DFT results

compound & space group & theory & V/N [Å³/atom] & measured \\
\hline
Cs$_{2}$LiInCl$_{6}$ & Fm$\bar{3}$m, cubic & r²SCAN+rVV10 & 27 & Cs2LiInCl6 (R-3m): volume 28.02 Å³/atom (diffraction) \\
TaO$_{2}$(OCN) & Pc, monoclinic & rVV10 & 15 & - \\
Zr(SCN)2S & C2/m & r²SCAN+rVV10 & 22 & - \\
Ti$_{2}$N$_{2}$IBr & P2$_{1}$/m, monoclinic & r²SCAN+D4 & 20 & - \\
Cu$_{2}$TeSe & P$\bar{4}$m2, tetragonal & r2SCAN & 22 & - \\
AgCdAl$_{8}$ & P4mm, tetragonal & r2SCAN & 17 & - \\
lithium tetrahydroborate (LiBH$_{4}$) & F$\bar{4}$3m, cubic & r2SCAN & 8 & - \\
BaPtAl$_{2}$ & Cmcm, orthorhombic & r2SCAN & 24 & - \\
Na2(NO3)Cl & Pnma & r²SCAN+rVV10 & 15 & - \\
Hg$_{3}$V$_{2}$O$_{8}$ & P2$_{1}$/c, monoclinic & r²SCAN+rVV10 & 15 & - \\
Hg$_{2}$(OH)Cl & P2$_{1}$/m, monoclinic & r²SCAN+D4 & 20 & - \\
Ta$_{3}$O$_{7}$ & I$\bar{4}$m2, tetragonal & r²SCAN+rVV10 & 14 & - \\
ScCu$_{2}$Si$_{2}$ & I4/mmm, tetragonal & r2SCAN & 14 & - \\
BaOs$_{2}$P$_{2}$ & I4/mmm, tetragonal & r2SCAN & 20 & - \\
TiNbMo$_{4}$ & P4/mmm, tetragonal & PBEsol & 16 & - \\
AlB2-type ThAl$_{2}$ & - & r2SCAN & 23 & volume 23.13 Å³/atom (diffraction) \\